NbMoAlC (space group P3̄m1)
functional: HSE06
N(E) within ~0.2 eV of E_F: 0.317 states/eV per atom

B2 cobalt monosilicide
functional: r²SCAN+SOC
maximum local spin moment: 0.939 μ_B
largest orbital moment magnitude on any atom: 0.017 μ_B

GaAl₂BSb₄ (space group Imm2)
functional: PET-OMat-S (machine-learned potential)
average volume per atom: 27 Å³ per atom

Mn3Fe2Ni (space group P3m1)
functional: HSE06
N(E) within ~0.2 eV of E_F: 0.294 states/eV per atom
spin polarisation near the Fermi level: -16.96 %
maximum local spin moment: 4.203 μ_B

ordered Bi₂S₁.₅Te₁.₅ (space group Cm), -1.5% biaxial strain parallel to (0001)
functional: rev-vdW-DF2
remark: doubtful: it relaxed to a cell whose proportions differ from the given one's by over 8%
average volume per atom: 30 Å³ per atom

MgBeCd₂Te₄ (space group P3m1), at the lattice parameters of MgBeZn₂Te₄
functional: HLE17
electron effective mass: 0.21 m₀

CsAlAsH (space group P3m1), +0.8% biaxial strain parallel to (0001)
functional: PET-OMat-S+D3(BJ) (machine-learned potential)
energy relative to the unstrained structure: 0.786 meV/atom
mean biaxial stress (tension positive): 0.630 GPa

Mn5Si3-type pentatitanium trisilicide
functional: mBEEF
average volume per atom: 15 Å³ per atom
measured: volume = 15.57 Å³/atom (diffraction)

Fe₃Pt (space group P2/m)
functional: rev-vdW-DF2
average volume per atom: 13 Å³ per atom
measured: Fe3Pt (Pm-3m): volume = 14.49 Å³/atom (diffraction)

Ca₂IrGaO₆ (space group C2/m)
functional: GAM
remark: doubtful: it includes the strain energy of another functional's geometry
E_f: -1.6 eV atom⁻¹

Cd3ZnSeTe3 (space group P3m1)
functional: r²SCAN
E_f: -0.6 eV atom⁻¹

C7H6N2 (space group P21)
functional: GLLB-SC
calculated minimum direct energy gap: 5.102 eV